DFT-r2SCAN gives SnHgN₂ (I4̄2d) a ρ_calc of 8.900 g/cc, an average nearest-neighbor distance of 2.135 Å, an a-axis lattice constant of 5.152 Å, a c-axis length of 9.764 Å and a Hg-site bond length averaged over the 4 nearest neighbours of 2.332 Å.
DFT-r2SCAN gives ZnHg₅S₂Te₄ (P3m1) a lowest zone-centre optic mode frequency (negative when imaginary) of 13.17 1/cm.
DFT-PBEsol predicts that Mn₃CoFe₄B₄ (Amm2) has a density of states within about 0.4 eV of the Fermi energy of 0.989 states/eV per atom, a degree of spin polarisation around E_F of 8.00 % and a maximum local spin moment of 1.643 μB.
MACE-MPA-0 (machine-learned potential) gives Co₂MgAsP (I4mm) a cell volume per atom of 14 Å^3/atom.
DFT-PBEsol gives NiPt₂Ru₅ (R3̄m) an enthalpy of formation of 0.4 eV atom⁻¹.
PET-OMat-S (machine-learned potential) gives Al₂Au₂Cd₂Sr (R3̄m) a cell volume per atom of 23 Å^3/atom.
DFT-r2SCAN predicts that TaS₃ (Cmcm) has a density of states within about 0.2 eV of the Fermi energy of 0.214 states/eV per atom.
PBEsol+DMFT predicts that VHfF₆ (Fm3̄m) has a largest long-lived d-shell local moment in the paramagnetic state of 2.956 μB and a largest instantaneous d-shell magnetic moment of 2.983 μB.
Experiment gives unstrained CoO (Fm-3m) a volume of 9.71 Å³/atom (diffraction). PET-OMat-S (machine-learned potential) gives rock salt CoO (-0.8% biaxial strain in the (110) plane) (remark: not the ground state) a cell volume per atom of 10 Å^3/atom.
DFT-r2SCAN predicts that Zr₆Hf₂ON (Fm3̄m) has a cell volume per atom of 19 Å^3/atom.
DD-RSH-CAM gives ZrAl₂PbO₆ (R32) a calculated minimum direct band gap of 4.478 eV.
optB88-vdW predicts that Pd3Ni2AgIn2 (R3m) (remark: doubtful: it includes the strain energy of another functional's geometry) has an enthalpy of formation of -0.2 eV atom⁻¹.
DFT-r2SCAN predicts that Pt₂NbLi (P4/mmm) (+2% biaxial strain in the (001) plane, other dimensions held) has a density of states within about 0.2 eV of the Fermi energy of 0.597 states/eV per atom, an average Fermi velocity of 5.429 10⁵ m/s and an average in-plane stress (tensile positive) of 6.283 GPa.
r2SCAN+rVV10 predicts that Ga₃Au₄La (P4/mmm) has a density of states within about 0.2 eV of the Fermi energy of 0.450 states/eV per atom.
DFT-HSE06 predicts that Ta3Mn2Pd (P4/mmm) has a calculated band-gap energy of 0.0 eV.
DFT-HSE06 gives TlCrO2Cl2 (Pmm2) (spins alternating (100) planes) a maximum local spin moment of 2.658 μB.